Simulation summary

1. trigonal Hf4Mo4Re3Cu in P3m1: r2SCAN meta-GGA net magnetic moment 0.0 μB/atom
2. tetragonal Nd4TeSe5 in I-4: HSE06 hybrid DFT (remark: 4f levels left out) theoretical least direct gap 1.72 eV
3. orthorhombic MgAl2SnN4 in Pmn2_1: r2SCAN meta-GGA volume 12 Å³/atom
4. orthorhombic Pd13Tl3 in Pmm2: r2SCAN meta-GGA volume 16 Å³/atom
5. cubic Rb2PtI6: HSE06 with spin-orbit coupling theoretical band gap 1.1 eV; vs experiment: band gap = 1.33 eV (powder)
6. Rb3K3Sn2O3I4 in P-3m1: r2SCAN+rVV10 volume 31 Å³/atom
7. orthorhombic Ba2PbO2(SO4) in Cmc2_1, (010) surface plane: r2SCAN meta-GGA ionization energy 4.7 eV
8. rhombohedral La5RhTe4 in R-3m: r2SCAN+rVV10 density 6.73 g/cm³, energy above competing phases 26 meV/atom, cohesive energy 5.30 eV/atom, states at Fermi level 0.52 per eV per atom
9. MnFeCo4Si2 in P4/mmm, face: (0 0 1): the study of a magnetic slab (r2SCAN) rise of the most magnetic element's moment at the face 0.33 μB
10. tetragonal Mg4ZnO5 in I4/m: DD-r2SCANH with spin-orbit coupling excess of the least direct gap over the band gap by DD-r2SCANH 0.49 eV
11. monoclinic CuSi2O5 in P2_1/c: r2SCAN+U+rVV10 bulk modulus 84 GPa
12. tetragonal SnGe3 in P-4m2: r2SCAN meta-GGA volume 26 Å³/atom
13. PbSnI6 in P-3m1: DD-r2SCANH with spin-orbit coupling excess of the least direct gap over the band gap by DD-r2SCANH 0.00 eV
14. trigonal Pt3Ga2Si4 in P-3m1, (01-12) surface plane: r2SCAN meta-GGA work function 4.8 eV
15. L12 TiAl3: r2SCAN meta-GGA root-mean-square Fermi velocity 6.37 10⁵ m/s, plasma frequency along a 6.05 eV, plasma frequency along b 6.05 eV, plasma frequency along c 6.05 eV
16. CuMg2AlTe4 in Pc, Ni on Cu's site: r2SCAN+rVV10, against HSE06's band edges defect's donor level, below the conduction-band bottom 1.97 eV, defect's acceptor level, above the valence-band top 1.93 eV, defect's deepest level, from the nearer band edge 0.66 eV, peak energy of the acceptor's emission 1.72 eV, defect's classical barrier to capture 3.64 eV
17. orthorhombic PdSiSe in Pca2_1: r2SCANh volume 18 Å³/atom
18. tetragonal SrLaAlO4 in I4mm: r2SCAN meta-GGA volume 13 Å³/atom
19. monoclinic LiYC3Te2 in P2_1/m: r2SCAN+rVV10 mean surface energy of the equilibrium shape 0.38 J/m², share of the equilibrium shape on its main form of face 79 %, flatness of the equilibrium shape 7.91, elongation of the equilibrium shape 1.02, sphericity of the equilibrium shape 0.48
20. BaIr2O6 in P63/mcm: r2SCAN meta-GGA formation energy -1.4 eV/atom
21. tetragonal PaBO4 in I4_1/amd: r2SCAN meta-GGA hole self-trapping energy 0.27 eV, depth of the self-trapped hole's level 1.10 eV
22. CsPtGa2 in R-3m: r2SCAN+rVV10 bulk modulus 46 GPa
23. TiSn6O8 in F-43m: HSE06 hybrid DFT theoretical band gap 2.4 eV
24. trigonal Hf3TaCd2B6 in P3m1: r2SCAN meta-GGA formation energy -0.7 eV/atom
25. orthorhombic Sc4GeTe3 in Cmmm, (201) surface plane: RPBE adsorption energy of whole NH3 in RPBE -0.70 eV
26. orthorhombic TiAs2O5 in Pbcn, neutral missing oxygen atom (V(O)): HSE06 hybrid DFT change of the net moment by a vacancy 0.00 μB
27. orthorhombic AgCuVO4 in Pnma: r2SCAN meta-GGA largest atomic moment 0.64 μB, magnetisation 0.00 T, lead of parallel spins over the best other order -27 meV per magnetic atom; vs experiment: ordered moment = 0.13 μB (for Cu, 0.13 K, neutron powder diffraction)
28. hexagonal Mg4W3Mo2N10H2 in P6_3/mmc, (0001) surface plane: HSE06, as a correction to r2SCAN+rVV10 ionisation energy by HSE06 at the most stable face 1.53 eV, electron affinity by HSE06 0.64 eV
29. orthorhombic Y2Cu2O5 in Pna2_1, neutral missing oxygen atom (V(O)): HSE06 hybrid DFT change of the net moment by a vacancy 2 μB
30. Ba2PtGaO2 in P4/nmm: r2SCAN meta-GGA net magnetic moment 0.0 μB/atom
31. CsTeOF5 in P1: r2SCAN meta-GGA bulk modulus 14 GPa
32. monoclinic NaAgAl2(CO3)2(OH)4 in C2/m: HSE06 hybrid DFT theoretical least direct gap 5.27 eV, theoretical band gap with spin-orbit coupling 5.06 eV